Formula; Symmetry; System; experiment; Theory; Remark; Result
Cu7Si; Fm-3m; -; -; TM; -; DOS near E_F (about ±0.2 eV) 0.274 states/eV per atom
Mg₂Si₂P₃Sb; C2; -; -; r²SCAN; -; "density 2.903 g cm⁻³; mean NN distance 2.363 Å; unit cell dimension a 11.93 Å; length of lattice vector b 5.837 Å; cell parameter along the c axis 5.950 Å; β (conventional cell) 118.1 deg"
In₄Ga₂P₃As₃; P3m1; pressurized to 2 GPa; -; r²SCAN50; -; theoretical minimum direct band gap 3.189 eV
Li₄SrAs₂; R3̄m; -; -; LDA; -; conduction-band effective mass 0.38 m0
Ti₆IrBi; Pm3̄; -; -; HISS; -; bulk modulus B 161 GPa
Li₄SnSiS₆; Cm; -; -; HSE06; without LO-TO splitting; highest-frequency Γ mode without LO–TO splitting 587 cm⁻¹
V₃WRu₂; P4/mmm; -; -; PET-OMAD-S (machine-learned potential); -; formation energy per atom -0.23 eV/atom
rocksalt InAs; Fm3̄m; -1.5% uniaxial deformation along [110]; unstrained InAs (F-43m): volume = 27.79 Å³/atom (diffraction); HSE06; -; V/N 22.7 Å3/atom
ScCdPt₄; F4̄3m; -; -; PBEsol; -; formation energy per atom -0.66 eV/atom
YScIn₂N₄; I4̄m2; -; -; SevenNet-l3i5 (machine-learned potential); -; lowest Γ-point phonon frequency excluding acoustic modes (imaginary reported as negative) 130.6 cm⁻¹
15R-SiC; -; biaxial ε_∥ = +0.8%, (112̄0) plane; -; Tersoff (force field); -; "E(ε) − E(0) 2.283 meV/atom; mean in-plane normal stress in the tension-positive convention 4.469 GPa"
LiAg₃Ge₂O₆; P2₁; -; -; HSE06; -; frequency of the highest optical mode at Γ in the computed cell 832.9 cm⁻¹
IrPtAl2; Fm-3m; -; -; HSE06; -; lowest Γ-point phonon frequency excluding acoustic modes (imaginary reported as negative) 99.54 cm⁻¹
Be₂CdZnTe₄; P3m1; -; -; PBEsol; -; theoretical E_g 1.27 eV
Sc₆CuAuIn₄; I4/mmm; biaxial ε_∥ = -3%, (001) plane; -; HSE06; doubtful; E(ε) − E(0) 10.25 meV/atom
Hf₂CdN; Cmcm; -; -; HSE06; -; DOS near E_F (about ±0.2 eV) 0.303 states/eV per atom